Computed values

formula; symmetry; system; theory; remark; result; measured
AlBAs2; Pmma; -; rev-vdW-DF2; -; computed E_gap 0.00 eV; -
TaLaO₄; No. 115; -; PW91; -; electron effective mass m* 0.84 m₀; -
Li₂SO₃; No. 9; -; DFT (LDA); -; static relative permittivity 6.9; -
Sc2AlN3; I4/mmm; +1% uniaxial strain along [110]; DFT-r2SCAN; -; computed lowest direct band-gap energy E_dir 0.784 eV; -
InB₅P₆; No. 38; -; PBE+D2; doubtful: it includes the strain energy of another functional's geometry; formation energy 0.33 eV/atom; -
Ta₂CS; No. 166; under biaxial strain of -3.6% in the (101̄0) plane, other dimensions fixed; DFT-PBE; -; "density of electronic states g(E) within roughly 0.2 eV on either side of the Fermi level 0.309 states/eV per atom; Fermi velocity averaged over the Fermi surface 6.200 10⁵ m/s"; -
CuNi; No. 123; at the lattice parameters of AuCu; MACE-MPA-0 (machine-learned potential); -; "VRH shear modulus G 15.06 GPa; polycrystalline Young's modulus (Hill) 36.08 GPa; elastic constant C11 41.92 GPa; elastic constant C12 11.98 GPa; elastic constant C13 33.87 GPa; elastic constant C33 43.30 GPa"; Cu0.5Ni0.5 (alloy, Fm-3m): Young's modulus 200 GPa (film, homogeneous annealed foil, (111) texture, in-plane, microtensile test)
Mn2Te3; R-3c; +0.8% biaxial strain in the (0001) plane; MACE-MPA-0 (machine-learned potential); -; atomic volume 26.0 Å3/atom; -
V₃K₃O₈; No. 164; -; PBE+U; -; "a-axis lattice constant 5.756 Å; lattice parameter c 7.557 Å"; -
W₂GeSi₃; No. 38; -; BLYP; -; formation energy 0.14 eV/atom; -
InGaAsSb; No. 25; -; BLYP; -; computed E_gap 0.00 eV; -
CeO₂; No. 141; -; DFT (LDA); -; atomic volume 17.3 Å3/atom; CeO2 (Fm-3m): volume 13.19 Å³/atom (295 K, diffraction)
fcc Hf; -; -; WC; -; "density of electronic states g(E) within roughly 0.2 eV on either side of the Fermi level 1.428 states/eV per atom; Fermi velocity averaged over the Fermi surface 4.789 10⁵ m/s"; -
Pt₂GeSi; No. 31; biaxial ε∥ = -3%, (001) plane; DFT-PBE; -; atomic volume 15.7 Å3/atom; -
6H-SiC; -; biaxial ε∥ = +1.2%, (112̄0) plane; PET-OMat-S (machine-learned potential); -; atomic volume 10.7 Å3/atom; unstrained SiC (6-layer polytype, P63mc): volume 10.36 Å³/atom (diffraction)
MoGeSi; No. 107; under biaxial strain of +3% in the (001) plane, other dimensions fixed; DFT-PBEsol; -; "total energy per atom referenced to zero strain 34.85 meV per atom; average of the two in-plane principal stresses (tension taken as positive) 12.13 GPa"; -
ThGd; Pm-3m; -; DFT-r2SCAN; not the ground state; atomic volume 32.7 Å3/atom; -
Cd₂AsI; No. 187; at 2 GPa; DFT-PBE; -; "density of electronic states g(E) within roughly 0.2 eV on either side of the Fermi level 0.229 states/eV per atom; Fermi velocity averaged over the Fermi surface 4.989 10⁵ m/s"; -
Ru₂MoHfN₂; No. 99; -; DFT-PBE; -; density of electronic states g(E) within roughly 0.2 eV on either side of the Fermi level 0.805 states/eV per atom; -
VNi3Te8; -; sheet; DFT (LDA); not the ground state; "density of electronic states g(E) within roughly 0.2 eV on either side of the Fermi level 0.687 states/eV per atom; spin polarization near EF 4.65 %; maximum local spin moment 0.467 Bohr magnetons"; -
zinc-blende PbTe; -; -; AM05; -; atomic volume 47.6 Å3/atom; PbTe (Fm-3m): volume 33.61 Å³/atom (298 K, diffraction)
bcc Ta; -; -; DFT-r2SCAN; -; atomic volume 18.2 Å3/atom; volume 18.06 Å³/atom (diffraction)
Mn₅SbO₈; No. 166; -; DFT-r2SCAN; -; computed lowest unoccupied minus highest occupied band energy on the Brillouin-zone sampling grid (can exceed the band gap, 0 if smaller than 0.1 eV) 0.00 eV; -
CuInO; No. 13; under uniaxial strain of +4.5% in the [100] direction, other dimensions fixed; DFT-PBEsol; doubtful; σ_uniaxial (tensile > 0) 2.780 GPa; -